Calculated properties

With r2SCAN, we obtain for Na2PdCl4 [P4/m] a static dielectric constant of 10.3. Calculations on ordered K₀.₅Na₀.₅Cl [Imma, #74] with r²SCAN+rVV10 yield a static dielectric constant of 8.3. With r²SCAN+rVV10, we obtain for Zr3N4 [R-3m] a static dielectric constant of 64.4. As measured, Zr3N4 (amorphous) has a static permittivity of 36 (film, grown by atomic layer deposition). Calculations on GeLi₈O₆ [P6₃cm, #185] with r2SCAN yield a static dielectric constant of 7.2. With HSE06, we obtain for Ca₂F₆Ra [Immm, #71] a static dielectric constant of 10.1. Calculations on H₂ILiSe [Pmma, #51] with r²SCAN+rVV10 yield a static dielectric constant of 8.6. Calculations on Ag₂IF·H₂O [P2₁, #4] with r²SCAN+rVV10 yield a static dielectric constant of 8.7. With r2SCAN, we obtain for Ba₂CsLaO₄ [Cmmm, #65] a static dielectric constant of 41.7. With r2SCAN, we obtain for BeB2S4 [I-4] a static dielectric constant of 7.6. Calculations on S₂Sb [C2/m, #12] with r²SCAN+rVV10 yield a static dielectric constant of 127.4. With r²SCAN+D4, we obtain for BrNdS [P2₁/c, #14] a static dielectric constant of 11.1. Calculations on fluoroperovskite CaCsF₃ with r2SCAN yield a static dielectric constant of 8.1. With r2SCAN, we obtain for alpha-OsP4 [P21/c] a static dielectric constant of 19.6. Calculations on NaAlSe2 [I4/mcm] with r²SCAN+rVV10 yield a static dielectric constant of 11.5. With r²SCAN+rVV10, we obtain for 2H β-CCuNS a static dielectric constant of 5.4. With r2SCAN, we obtain for IrLiSe₂ [P3̄m1, #164] a static dielectric constant of 16.6. Calculations on Ruddlesden–Popper Li₂O₇SrTa₂ [I4/mmm, #139] with r2SCAN yield a static dielectric constant of 52.5. As measured, Li2O7SrTa2 (Cmcm) has a static permittivity of 24.2 (powder, microwave dielectric measurement). With r²SCAN+rVV10, we obtain for NaIrS2 [P-3m1] a static dielectric constant of 10.4. With r2SCAN, we obtain for xenotime-type LuO₄P a static dielectric constant of 8.7. With r²SCAN+rVV10, we obtain for I₃Sb [C2/m, #12] a static dielectric constant of 33.8. When I3Sb (R-3) is measured, the static permittivity is 9.1 (at 375 MHz). Calculations on Cs₂NaSbSe₄ [I4̄2m, #121] with r²SCAN+rVV10 yield a static dielectric constant of 6.9. Calculations on SnTe₄ThTl₂ [P2/c, #13] with r²SCAN+rVV10 yield a static dielectric constant of 34.2. With r2SCAN, we obtain for RhSbTh [F4̄3m, #216] a static dielectric constant of 25.7. With r²SCAN+rVV10, we obtain for NbMoO5Cl [Pm] a static dielectric constant of 13.0.